| Formula | Space group | Case | measured | Method | Remark | Result |
|---|---|---|---|---|---|---|
| NaYSTe | R3m | - | - | N12-SX | - | volume 27.5 Å³ per atom |
| GaSc$_{2}$N$_{3}$ | P$\bar{3}$m1 | -0.5% biaxial strain parallel to (0001) | - | PBEsol on HSE06 bands+SOC | - | direction-averaged μ$_{e}$ at 300 K 390.7 cm²/(V s); mean electron mobility in the plane of strain at 300 K 399.5 cm²/(V s); μ$_{e}$ at 300 K (⊥ strained plane) 373.2 cm²/(V s); 300 K hole mobility μ$_{p}$, avg. over crystal directions 201.2 cm²/(V s); mean in-plane hole mobility at 300 K (plane of strain) 87.65 cm²/(V s); hole drift mobility perpendicular to the plane of strain (T = 300 K) 428.4 cm²/(V s) |
| Bi$_{4}$S$_{3}$ | R$\bar{3}$m | - | - | rVV10 | without LO-TO splitting | highest phonon wavenumber at q = 0 (without LO–TO splitting) 233 cm^-1 |
| NiAuHf$_{2}$ | Amm2 | - | - | SevenNet-0 (machine-learned potential) | - | B$_{0}$ 140 GPa |
| LaSeO$_{3}$F | P$\bar{1}$ | - | - | WC | doubtful: it includes the strain energy of another functional's geometry | formation enthalpy -2.39 eV/atom |
| calcium pyrotantalate | Fd$\bar{3}$m | - | volume = 12.67 Å³/atom (diffraction) | SevenNet-l3i5 (machine-learned potential) | - | volume 13.3 Å³ per atom |
| SnGeHfO6 | P312 | - | - | SOGGA11 | - | C33 239.3 GPa; C44 102.6 GPa; Voigt-Reuss-Hill Poisson ratio ν$_{VRH}$ 0.273; longitudinal sound speed in the polycrystalline material 6.420 km s⁻¹; polycrystalline shear wave velocity 3.590 km s⁻¹; Debye temperature from elastic constants 528.5 K |
| Sn$_{2}$Pb$_{4}$SeTe$_{5}$ | P3m1 | - | - | PET-OMat-S (machine-learned potential) | - | volume 33.8 Å³ per atom |